DFT results

Q: What does LDA give for Sc-doped wurtzite GaN with Sc on 29.2% of cation sites (relaxed lattice parameters and positions (zero stress), one Ga<sub>34</sub>Sc<sub>14</sub>N<sub>48</sub> SQS, no configurational averaging)?
A: The a is 3.253 Å and the c-axis lattice constant is 5.149 Å.

Task: estimate the GGA-PBEsol result for CrB-type vanadium monoboride (cell edges c, a, b in order of increasing length).
Answer: lattice constant a 3.015 Å, lattice parameter b 7.970 Å and c lattice constant 2.947 Å
Experiment gives it a = 3.1, b = 8.17, c = 2.98 Å (diffraction, on the paper's own axes).

Task: estimate the r²SCAN result for intermetallic LuZn<sub>3</sub> in #62 (short axis b, intermediate axis a, long axis c).
Answer: lattice constant a 6.567 Å, lattice parameter b 4.244 Å and c lattice constant 9.845 Å

Task: estimate the GGA-PBEsol result for perovskite SrTiO3 with 1 Ce for Ti in 4 formula units (stress-free, space group P1, pseudocubic axes a ≤ b ≤ c) (remark: not checked against measurements).
Answer: lattice constant a 3.970 Å, lattice parameter b 3.970 Å, c lattice parameter 4.094 Å, formula-unit volume 64.52 Å³, mean angle subtended at a shared anion by adjacent octahedral cations 160.0 ° and greatest deviation of any interaxial angle from 90° 0.2 °

Task: estimate the LDA result for the 8-formula-unit anatase TiO<sub>2</sub> supercell with 1 Hf substituted for Ti ((101) film at +2% biaxial strain, space group P1, the ideal anatase cell's axes) (remark: not checked against measurements).
Answer: lattice constant a 3.722 Å, lattice parameter b 3.842 Å, c lattice parameter 9.750 Å, formula-unit volume 34.84 Å³ and greatest deviation of any interaxial angle from 90° 1.6 °

Task: estimate the RPBE result for Heusler Pd<sub>2</sub>LiGe in #225 (remark: the lattice has imaginary phonons at 295 K in one or more functionals).
Answer: lattice constant a 6.138 Å
Experimentally, it has a = 6.008 Å (Heusler L21, 300 K, powder XRD).

Q: What does LDA give for GaN (wurtzite), Zn content 12.5% and Ti content 12.5% of cation sites (relaxed lattice parameters and positions (zero stress), one Ga<sub>36</sub>Zn<sub>6</sub>Ti<sub>6</sub>N<sub>48</sub> SQS, no configurational averaging) (remark: not checked against measurements)?
A: The a is 3.177 Å and the c-axis lattice constant is 5.135 Å.

Q: What does r²SCAN give for (Ca, Zr) co-doped layered hexagonal AlN with 16.7% Ca and 16.7% Zr on the cation sites, layers held flat (relaxed lattice parameters and positions (zero stress), one Al<sub>32</sub>Ca<sub>8</sub>Zr<sub>8</sub>N<sub>48</sub> SQS, no configurational averaging) (remark: not checked against measurements)?
A: The a is 3.485 Å and the c-axis lattice constant is 4.429 Å.

Q: What does r²SCAN give for CrB-type ZrAl in Cmcm (axes a < c < b)?
A: The lattice constant a is 3.369 Å, the lattice parameter b is 10.904 Å and the c lattice constant is 4.275 Å.
When it is measured, a = 3.359, b = 10.887, c = 4.274 Å (polycrystal, X-ray powder films, on the paper's own axes).

Task: estimate the LDA result for (Mg, Ta) co-doped layered hexagonal AlN with 16.7% Mg and 8.33% Ta on the cation sites, layers held flat (lattice-matched in plane to wurtzite (0001), biaxially strained by -3%, one SQS supercell (Al<sub>36</sub>Mg<sub>8</sub>Ta<sub>4</sub>N<sub>48</sub>)) (remark: not checked against measurements).
Answer: a 3.068 Å and c-axis lattice constant 4.556 Å

Task: estimate the r2SCAN+rVV10 result for zinc-blende Al<sub>0.75</sub>Sc<sub>0.25</sub>N doped with 6.25% Mg on the cation sublattice and compensated by 2.08% vacancies on the N sublattice (relaxed lattice parameters and positions (zero stress), one Al<sub>33</sub>Sc<sub>12</sub>Mg<sub>3</sub>N<sub>47</sub> SQS, no configurational averaging) (remark: not checked against measurements).
Answer: a 4.509 Å

Q: What does r²SCAN give for polar orthorhombic (Pca21) Hf0.5Zr0.5O2 with La on 6.25% of the cation sites, Sc on 6.25% of the cation sites and compensating vacancies on 3.12% of the O sites (stress-free, one quasi-random Hf14Zr14La2Sc2O62 cell) (remark: not checked against measurements; the polar phase is strongly distorted)?
A: The a is 5.256 Å, the lattice constant b is 5.091 Å and the c-axis lattice constant is 5.140 Å.

Q: What does r²SCAN give for Al<sub>0.67</sub>Sc<sub>0.33</sub>N:B (8.33 cat%), layered hexagonal structure with the layers fixed flat (lattice-matched in plane to wurtzite (0001), biaxially strained by 0%, one SQS supercell (Al<sub>28</sub>Sc<sub>16</sub>B<sub>4</sub>N<sub>48</sub>)) (remark: not checked against measurements)?
A: The a is 3.247 Å and the c-axis lattice constant is 4.630 Å.

Q: What does r2SCAN+rVV10 give for ZnO (wurtzite), Li content 4.17% and Al content 4.17% of cation sites (relaxed lattice parameters and positions (zero stress), one Zn<sub>44</sub>Li<sub>2</sub>Al<sub>2</sub>O<sub>48</sub> SQS, no configurational averaging) (remark: not checked against measurements)?
A: The a is 3.214 Å and the c-axis lattice constant is 5.173 Å.

Q: What does r²SCAN give for ZrO<sub>2</sub> (polar orthorhombic, Pca2_1) co-doped with Al on 12.5% and Ti on 6.25% of cation sites, with charge-compensating vacancies on 3.12% of the O sublattice (relaxed lattice parameters and positions (zero stress), one Zr<sub>26</sub>Al<sub>4</sub>Ti<sub>2</sub>O<sub>62</sub> SQS, no configurational averaging) (remark: not checked against measurements)?
A: The a is 5.280 Å, the lattice constant b is 5.002 Å and the c-axis lattice constant is 5.090 Å.

Task: estimate the r²SCAN result for cubic zinc-blende Al<sub>0.75</sub>Sc<sub>0.25</sub>N with 4.17% of the cations substituted by La (relaxed lattice parameters and positions (zero stress), one Al<sub>34</sub>Sc<sub>12</sub>La<sub>2</sub>N<sub>48</sub> SQS, no configurational averaging) (remark: not checked against measurements).
Answer: a 4.545 Å